Calculated properties

According to LC-ωPBE, NaLiTe in P4/nmm has a calculated energy band gap of 7.70 eV.

According to r2SCAN, HgSrF4 in P4/mmm ((1+1) SL) has an electron effective mass of 0.52 m_0.

According to r2SCAN, ordered Sn0.2Ge0.2Si0.6 in R3m has a lowest optical phonon frequency at Γ (imaginary shown as negative) of 51.82 cm⁻¹.

At the MACE-MPA-0 (machine-learned potential) level, ordered Al0.5Ga0.5P0.75As0.25 in Fmm2 shows a mean atomic volume of 21.5 Å3/atom.

At the HSE06 level, InGeCrF6 in P3 (under uniaxial strain of +1.5% in the [11-20] direction) shows a max. atomic spin moment m_s of 2.577 Bohr magnetons.

According to HSE06, Lu2Ba3O7 in I4/mmm (+2% equibiaxial strain in (110)) has a mean atomic volume of 17.3 Å3/atom.

According to r2SCAN, In3PSb2 in P3m1 has a mean atomic volume of 32.0 Å3/atom.

At the r²SCAN+rVV10 level, Al5Ni4Ta in P4/mmm shows a DOS near E_F (about ±0.2 eV) of 0.367 states/eV per atom.

According to PBEsol, ordered CeCoSi1.5Ge1.5 in C2 has a DOS near E_F (about ±0.4 eV) of 1.694 states/eV per atom, an isotropic shear modulus μ (Hill approximation) of 66.77 GPa, a polycrystalline Young's modulus (Hill) of 169.8 GPa, a highest phonon frequency at q = 0 for the cell used in the calculation of 426.5 cm⁻¹, a ΔH_mix relative to CeCoGe3 (I4mm) and CeCoSi3 (I4mm) of 4.899 meV atom⁻¹ and a ν_H of 0.272.

At the LDA level, ordered Mg0.25Hg0.75Se0.5Te0.5 in Cmm2 shows a ΔE_f of -0.37 eV/atom.

According to SevenNet-l3i5 (machine-learned potential), La2Ag2O5 in C2/m (-4.5% biaxial strain in the (100) plane, other dimensions held) has a lowest optical phonon frequency at Γ (imaginary shown as negative) of 57.22 cm⁻¹.

In the lab, TaNO (P21/c) shows a volume of 10.76 Å³/atom (diffraction). At the r2SCAN level, TaNO in I4_1md shows a mean atomic volume of 13.1 Å3/atom.

In the lab, unstrained VS (Pnma) shows a volume of 14.11 Å³/atom (diffraction). According to CHGNet 0.3.0 (machine-learned potential), VS in Pnma (-1% biaxial strain in the (001) plane) has a mean atomic volume of 13.4 Å3/atom.

According to LDA (VWN), Al4CuAg in P4/mmm (constrained to the AgCuGa4 lattice) has a DOS near E_F (about ±0.2 eV) of 0.261 states/eV per atom.

According to Stillinger-Weber (force field), ordered Hg0.4Cd0.6S0.8Se0.2 in R3m (+2% equibiaxial strain in (0001)) has a mean atomic volume of 26.2 Å3/atom.

At the HSE06 level, TaRb2CsPo4 in I-42m shows a calculated lowest direct bandgap of 1.750 eV.